DFT results

Q: What does r²SCAN give for BiO$_{2}$ (C2/c, #15) (ε$_{biax}$ = +1% in the (001) plane)?
A: The volume per atom is 14 Å^3/atom.
Experiment gives unstrained BiO2 (C2/c) a volume of 13.98 Å³/atom (diffraction).

Q: What does PBEsol give for N$_{3}$Zr$_{4}$ (Cmmm, #65)?
A: The volume per atom is 14 Å^3/atom.

Task: estimate the PBEsol result for CdMgSe$_{2}$ (C2/m, #12).
Answer: volume per atom 21 Å^3/atom

Q: What does mBEEF give for HfIrSn (P-62m, #189)?
A: The volume per atom is 18 Å^3/atom.

Task: estimate the rMS-RPBEl result for AgPd$_{2}$Zn (P4/mmm, #123) (initial space group P4/mmm).
Answer: volume per atom 15 Å^3/atom

Q: What does PBEsol give for AgIn$_{4}$LiSi$_{2}$Sr$_{2}$ (Amm2, #38)?
A: The volume per atom is 23 Å^3/atom.

Task: estimate the CHGNet 0.3.0 (machine-learned potential) result for F$_{6}$MgV (I4/mmm, #139).
Answer: volume per atom 15 Å^3/atom

Q: What does PBEsol give for AlMo$_{4}$N$_{2}$Ru (P-6m2, #187) (uniaxial strain ε = -1.5% along [11-20])?
A: The volume per atom is 12 Å^3/atom.